Task: estimate the PET-OMAD-S (machine-learned potential) result for Al$_2$RuNb in P4/mmm, no. 123.
Answer: Voigt–Reuss–Hill shear modulus 90.22 GPa, E$_{VRH}$ 228.9 GPa, single-crystal elastic constant C11 280.9 GPa, single-crystal elastic constant C12 108.5 GPa, single-crystal elastic constant C13 113.9 GPa and single-crystal elastic constant C33 251.3 GPa

Q: What does HSE06 give for Sc$_3$Zr$_5$Si in Fmm2, no. 42?
A: The volume is 22.0 Å³ per atom.

Task: estimate the HSE06 result for AgCr$_2$S$_4$ in I4$_1$/amd, no. 141.
Answer: largest atomic spin magnetic moment 2.982 Bohr magnetons

Q: What does vdW-DF3-opt1 give for a neutral C interstitial (C$_\text{i}$) in Ni$_3$C in P6$_3$22, no. 182 (supercell of 24 atoms)?
A: The average DOS within approximately ±0.4 eV of the Fermi level is 0.523 states/eV per atom.

Q: What does r2SCAN give for neutral antisite Co on the Ti sublattice (CoTi) (site 2 of 2) in ordered TiMnCoGa$_{0.5}$Al$_{0.5}$ in P$\bar{4}$m2, no. 115 (supercell of 32 atoms) (remark: doubtful)?
A: The average displacement of first-nearest-neighbor atoms away from the defect site is -0.071 Å and the largest displacement magnitude among host-lattice atoms is 0.169 Å.

Q: What does MS0 give for a Zn-for-Al substitution (ZnAl) in Al$_2$CaSe$_4$ in Cccm, no. 66 (on 1 of 12 sublattice sites) (remark: doubtful: it includes the strain energy of another functional's geometry)?
A: The ΔE$_{sub}$ is 2.45 eV.

Task: estimate the r2SCAN result for a neutral Ir vacancy (VIr) (site 2 of 3) in ZnIr$_5$W$_4$ in P4/mmm, no. 123 (supercell of 40 atoms).
Answer: average DOS within approximately ±0.4 eV of the Fermi level 0.479 states/eV per atom

Task: estimate the LDA result for the delta-phase Zr$_3$Y$_4$O$_{12}$ (0001) surface (8.8 Å thick).
Answer: CBM depth below vacuum 2.72 eV

Q: What does vdW-DF give for Zn$_4$Ag in I4/mmm, no. 139?
A: The average DOS within approximately ±0.2 eV of the Fermi level is 0.247 states/eV per atom.

Q: What does rev-vdW-DF2 give for the ZnMg$_2$N$_2$ (100) surface in C2/m, no. 12 (9.3 Å thick)?
A: The CBM depth below vacuum is 3.80 eV.

Task: estimate the TASK result for a sheet of ScSCl in Pmmn (3 layers).
Answer: VBM depth below vacuum 7.26 eV

Task: estimate the r2SCAN+D4 result for a neutral Zn vacancy (site 7 of 7) in HgZn7Se8 in Pm (32-atom cell, from the pure elements).
Answer: energy of formation 3.61 eV

Q: What does WC give for 2H-SiC in P63mc?
A: The theoretical largest spacing between adjacent energy levels near the Fermi level is 2.153 eV and the theoretical energy of the lowest unoccupied state relative to the highest occupied state is 2.153 eV.
In experiments on it, the band gap is 3.33 eV (optical).

Q: What does HSEsol give for the Au$_3$GeSb (100) surface in P$\bar{1}$, no. 2 (8.5 Å thick)?
A: The theoretical energy gap is 0.00 eV.

Task: estimate the PBEsol result for Co$_5$FeTi$_7$ in Cm, no. 8.
Answer: average distance between Co and its 12 nearest neighbours 2.581 Å and average distance between Fe and its 12 nearest neighbours 2.578 Å

Task: estimate the HSE06 result for neutral antisite Cu on the Al sublattice (CuAl) in Al$_3$Cu$_2$Ba in P6/mmm, no. 191 (36-atom simulation cell, with respect to the elemental phases) (remark: doubtful: it includes the strain energy of another functional's geometry).
Answer: energy of formation 0.59 eV